Pt₄W (No. 87), under biaxial strain of +1.2% in the (110) plane by EAM (force field) => atomic volume 15.8 Å3/atom
NiPt₄Fe₅ (No. 47), under biaxial strain of +2.4% in the (001) plane by MACE-MPA-0 (machine-learned potential) => atomic volume 14.0 Å3/atom
ordered Hg₀.₂₅Zn₀.₇₅S₀.₇₅Te₀.₂₅ (No. 160), under biaxial strain of +0.8% in the (0001) plane by PBEsol => atomic volume 22.8 Å3/atom
C₄H₆I₂N₂Zn (No. 63) by rVV10 => atomic volume 16.8 Å3/atom; vs measured: volume 17.37 Å³/atom (220 K, diffraction)
Sc5IrIn4 (P4/mmm), -1% biaxial strain in the (001) plane by MACE-MPA-0 (machine-learned potential) => atomic volume 21.4 Å3/atom
FeSi₅ (No. 140) by HSE06 => atomic volume 12.8 Å3/atom
Cu₂LiSbSe₄ (No. 121) by SCAN+rVV10 => atomic volume 23.1 Å3/atom
V₂B (No. 140), under an applied pressure of 5 GPa by OFR2 => atomic volume 10.1 Å3/atom
Sn₄CSi₃ (No. 38), under biaxial strain of +0.5% in the (001) plane by PET-MAD-S 1.6 (machine-learned potential) => atomic volume 24.4 Å3/atom
BeK2F4 (I-42m) by PET-MAD-S 1.6 (machine-learned potential) => atomic volume 17.1 Å3/atom; vs measured: BeK2F4 (Pnma): volume 14.41 Å³/atom (diffraction)
K5AgO2Se (P4/mmm) by HISS => atomic volume 28.3 Å3/atom
VZrHf₂N₄ (No. 47) by MS1 => atomic volume 11.2 Å3/atom
Fe3Co2PdNi6 (Pm) by PBEsol => atomic volume 11.0 Å3/atom
La₂CaSe₃ (No. 164) by BLYP => atomic volume 29.6 Å3/atom
RbCrS2O8 (P-3) by HSE06 => atomic volume 14.3 Å3/atom
h-BN-type ZnO (No. 194) by r2SCAN => atomic volume 11.4 Å3/atom; vs measured: ZnO (P63mc): volume 11.90 Å³/atom (293 K, diffraction)
PtZn2Sn (P63/mmc) by PET-OMat-S (machine-learned potential) => atomic volume 18.4 Å3/atom
ordered HfSe₁.₂₅S₀.₇₅ (No. 6), Pm-ordered, unlike-pair fraction 54% by HSE06+D3 => atomic volume 24.9 Å3/atom
ordered Zn₀.₆Cd₀.₂Hg₀.₂Se₀.₂Te₀.₈ (No. 6), ε_[010] = -1.5%, uniaxial by Stillinger-Weber (force field) => atomic volume 29.0 Å3/atom
SnAlSb (No. 164) by PBEsol => atomic volume 31.4 Å3/atom
ordered FeS₀.₅Te₀.₁₂₅Se₀.₃₇₅ (No. 107), ε_[100] = +2.4%, uniaxial by r²SCAN+D3(BJ) => atomic volume 17.5 Å3/atom
HgCu5 (Amm2) by BEEF-vdW => atomic volume 14.3 Å3/atom
TaSi₅Ge₆ (No. 21) by GFN1-xTB (tight binding) => atomic volume 23.0 Å3/atom
YGa3 (Pm-3m), -3% biaxial strain in the (001) plane by PBEsol => atomic volume 17.8 Å3/atom